r2SCAN+rVV10 run on PbZnF6 in R-3 finished: V/N = 13 Å³/atom [experimental value: volume 13.86 Å³/atom (diffraction)]
r2SCAN+rVV10 run on δ-VN (210) surface finished: surface energy σ = 2.0 J/m^2
r²SCAN run on Si: the Si(001) surface with 3 N and 2 O added, structure 52b744 finished: net change in energy since the start = -5.78 eV
r2SCAN+rVV10 run on Cs3ScICl5 in Cc finished: V/N = 35 Å³/atom
r2SCAN+rVV10 run on Ta3Li11O12F2 in C2/m finished: crystal density = 5.65 g/cm³, E_hull (compound itself excluded from the hull) = 3 meV atom⁻¹, cohesive energy = 5.62 eV/atom
r²SCAN run on In2Ge3Te3O18 in P321 finished: V/N = 11 Å³/atom
r²SCAN run on WC-type TaN finished: crystal density = 15.03 g/cm³, E_hull (compound itself excluded from the hull) = 22 meV atom⁻¹, cohesive energy = 7.71 eV/atom, DOS(E_F) = 0.03 per eV per atom [experimental value: TaN (hexagonal, P-62m): cohesive energy 7.8 eV per atom (atomization enthalpy at 298 K, thermochemical cycle); TaN (phase not stated): density 13.7 g/cm³ (bulk)]
r²SCAN run on IrOs3Zr2 in R-3m finished: V/N = 17 Å³/atom
HSE06+D3 run on LiTcO2F4 in P-421m finished: V/N = 12 Å³/atom
PBEsol, at the ground state's structure run on Sr2AlH4I3 in P21 finished: estimated E_C − E_5d(Ce³⁺) = 1.71 eV
r²SCAN run on RhOF in P2_13 finished: crystal density = 7.44 g/cm³, cohesive energy = 4.29 eV/atom
GGA-PBE run on Li2IrGa in F-43m finished: net spin moment = 0.0 μB per atom
r²SCAN run on Pd8P (010) surface in Cmmm finished: surface energy σ = 1.5 J/m^2
GGA-PBE run on In9Lu6Cs2 in Cmmm finished: net spin moment = 0.0 μB per atom
RPBE run on Ni2SmB2 (11-1) surface in C2/c finished: energy of nitrogen adsorption with the revised Perdew–Burke–Ernzerhof (RPBE) functional = -1.25 eV
GGA-PBEsol run on Rh2GeTe in P2_1/c finished: net spin moment = 0.0 μB per atom